Simulation summary

At the SevenNet-0 (machine-learned potential) level, Hg1 O3 Zn2 (space group Fdd2, no. 43) shows a bulk modulus B_0 of 113 GPa.

According to MACE-MPA-0 (machine-learned potential), Al1 Mo1 Ta1 W1 (space group I4/mmm, no. 139) has a bulk modulus B_0 of 180 GPa.

At the MACE-MPA-0 (machine-learned potential) level, As1 Ba1 Cu1 O1 Sr1 (space group Pm, no. 6) shows a bulk modulus B_0 of 52 GPa.

At the PET-OMat-S+D3(BJ) (machine-learned potential) level, AlGa5N5P (space group P1) shows a bulk modulus B_0 of 150 GPa.

At the r²SCAN level, Cs2Bi2O5 (space group P1) shows a bulk modulus B_0 of 27 GPa.

At the r²SCAN level, MnP-type NiSi (space group Pnma) shows a bulk modulus B_0 of 182 GPa. Measurements on it find a bulk modulus of 165 GPa (powder, 300 K, synchrotron X-ray diffraction in a diamond anvil cell).

At the GGA-PBEsol level, Au2 In1 Zr2 (space group P42/mnm, no. 136) shows a bulk modulus B_0 of 140 GPa.

At the SevenNet-0 (machine-learned potential) level, Ge2 N1 Y4 (space group I4/mmm, no. 139) shows a bulk modulus B_0 of 88 GPa.

At the PET-OMat-S+D3(BJ) (machine-learned potential) level, Cd1 Hg6 S6 Se1 (space group Imm2, no. 44) shows a bulk modulus B_0 of 55 GPa.

At the GGA-PBEsol level, Ba2 Ca2 O1 P2 (space group I4/mmm, no. 139) shows a bulk modulus B_0 of 53 GPa.

At the MACE-MPA-0 (machine-learned potential) level, As2 In7 N2 P3 (space group Cm, no. 8) shows a bulk modulus B_0 of 69 GPa.

At the SevenNet-l3i5+D3(BJ) (machine-learned potential) level, MgSi2O5 (space group Cmcm) shows a bulk modulus B_0 of 145 GPa.

According to PET-OMat-S (machine-learned potential), Mg7ZnSeTe7 (space group Pmm2) has a bulk modulus B_0 of 36 GPa.

At the GGA-PBEsol level, Y6PtZn5 (space group Cmmm) shows a bulk modulus B_0 of 74 GPa.

At the PET-OMat-S (machine-learned potential) level, Cr1 Ir5 (space group Amm2, no. 38) shows a bulk modulus B_0 of 331 GPa.

At the PET-OMAD-S (machine-learned potential) level, C2 Sc5 Y1 (space group C2/m, no. 12) shows a bulk modulus B_0 of 66 GPa.